formula & symmetry & system & theory & remark & calculated band gap Eg [eV] & experiment \\
\hline
In3PAs2 & P3m1 & +2% uniaxial strain along [0001], other dimensions held & PBE & - & 0.00 & unstrained In3PAs2 (alloy, F-43m): band gap = 0.7 eV (0 K, transmission edge and photoluminescence) \\
Cu2GaAlO4 & P-3m1 & +1% [11-20] uniaxial strain, lateral dimensions fixed & revTPSS & - & 1.31 & unstrained CuAl0.5Ga0.5O2 (alloy, R-3m): band gap = 2.84 eV (optical absorption) \\
Al2SeS & P-6m2 & - & PBE+D3(BJ) & - & 1.28 & - \\
TiMo2N3 & P-6m2 & - & PBEsol & - & 0.00 & - \\
SrHfSb2S2 & P4mm & - & HSEsol & - & 0.00 & - \\
Mo3B & Cmcm & - & PBEsol & - & 0.00 & - \\
InGa3Se3S & P3m1 & - & PBE0 & - & 2.34 & - \\
CuPt-ordered Ga0.5Al0.5As & R3m & biaxially strained by -1% in the (0001) plane & HSE06@PBE & - & 1.48 & - \\
KScZr2O6 & Amm2 & - & PBE & - & 3.40 & - \\
Ruddlesden-Popper Sr2ZrO4 & - & -2.4% [001] uniaxial strain, lateral dimensions fixed & WC & - & 3.00 & - \\
KCu4As2 & R-3m & - & PW91 & - & 0.00 & - \\
Nb2TaVO8 & Cmm2 & - & PBEsol & not the ground state & 0.00 & - \\